Formula; Symmetry; Case; Functional; Result; observed
CoPt; Pm-3m; -; WC; "N(E) within ~0.2 eV of EF 1.653 states/eV per atom; mean Fermi velocity ⟨vF⟩ 2.431 10⁵ m/s; spin polarization around the Fermi energy -87.32 %; maximum local spin moment 1.996 Bohr magnetons"; CoPt (CuAuI type, P4/mmm): ordered moment = 1.6 μB (for Co, atomically ordered)
trigonal VWS3Se; P3m1; on the lattice of TaWS3Se; PBE+D3(BJ); "mean nearest-neighbour distance 2.419 Å; mean distance between the vanadium site and the 6 closest atoms 2.379 Å"; -
rhombohedral SnZnS2; R-3m; -; HSE06 hybrid DFT; calculated Eg 1.66 eV; -
B2 NiGa; -; -3% biaxial strain in the (110) plane; DFT (PBEsol); mean atomic volume 11.5 Å³/atom; unstrained NiGa (Pm-3m): volume = 12.02 Å³/atom (diffraction)